First-principles data

[r2SCAN with independent particles and HSE06's gap, where absorption reaches 1 per μm] orthorhombic cadmium selenite (space group #62), gap: HSE06, wavelength: 589, thickness: 500 (remark: by direct transitions alone, 0.53 eV above the indirect gap): threshold energy hν for an absorption coefficient of 1 per micron = 5.22 eV
[optB86b-vdW] hexagonal KBaSb (space group #194): ρ = 4.37 g/cm3, energy above the convex hull of competing phases = -73 meV atom⁻¹
[r2SCAN+U] orthorhombic vanadium oxydichloride (space group #44): heat of formation = -1.8 eV atom⁻¹ [experimental value: VOCl2 (Immm): formation enthalpy = -165 kcal/mol (298 K)]
[r²SCAN] tetragonal RbCrO2 (space group #122): ρ = 4.30 g/cm3, energy above the convex hull of competing phases = 159 meV atom⁻¹, cohesion energy = 4.38 eV atom⁻¹
[r²SCAN] orthorhombic BaThSe3 (space group #62): cell volume per atom = 31 A^3/atom
[r2SCAN+rVV10] tetragonal HgPdCl4 (space group #113): net magnetization = 0.0 μ_B/atom
[r2SCAN+rVV10] tetragonal Cs2PdPb5 (space group #140): ρ = 7.23 g/cm3, energy above the convex hull of competing phases = 62 meV atom⁻¹, cohesion energy = 2.94 eV atom⁻¹, DOS at the Fermi level = 0.32 per eV per atom
[r²SCAN] Mn3FeP4 (space group Cc): net magnetization = 0.7 μ_B/atom
[HSE] orthorhombic KAuSe (space group #63): calculated band-gap energy = 2.7 eV
[GGA-PBE] tetragonal Pu3Ru2In (space group #123): net magnetization = 2.4 μ_B/atom
[r²SCAN] RhPt7B (space group I4mm): maximum local magnetic moment = 0.57 μB, spontaneous magnetization = 0.16 T, Fermi-level spin polarization magnitude = 24 %, magnetic energy difference ΔE = E_other − EFM (lowest-energy other order) = 16 meV per magnetic atom
[GGA-PBE] RbLiWO4 (space group P63): heat of formation = -2.3 eV atom⁻¹
[r2SCANh] CaSn(BO3)2 (space group R-3): net magnetization = 0.0 μ_B/atom
[r²SCAN] SrZnIn (space group P-6m2): net magnetization = 0.0 μ_B/atom
[r2SCAN+rVV10] Ni3V2O8 (space group Cmce): cell volume per atom = 10 A^3/atom [experimental value: volume = 10.70 Å³/atom (diffraction)]
[r²SCAN] tetragonal LaNbSi (space group #129): heat of formation = -0.6 eV atom⁻¹